Calculated properties

PBEsol run on Cd5ZnS6 (P3m1), +1% biaxial strain parallel to (0001) (remark: without LO-TO splitting) finished: highest phonon wavenumber at q = 0 (without LO–TO splitting) = 317 cm⁻¹
LDA run on LuPt4P2 (P4_2/mnm) finished: theoretical electronic band gap = 0.0 eV
rev-vdW-DF2 run on Ti2MoS2Se4 (P3m1) finished: density = 5.264 g/cm³, mean nearest-neighbour distance = 2.491 Å, length of lattice vector a = 3.407 Å, unit cell dimension c = 17.94 Å, average Mo-site bond length (6 nearest neighbors) = 2.511 Å
PBE+D3(BJ) run on PtTe2 (P-3m1) finished: V/N = 24 Å³/atom [observed: volume = 24.43 Å³/atom (diffraction)]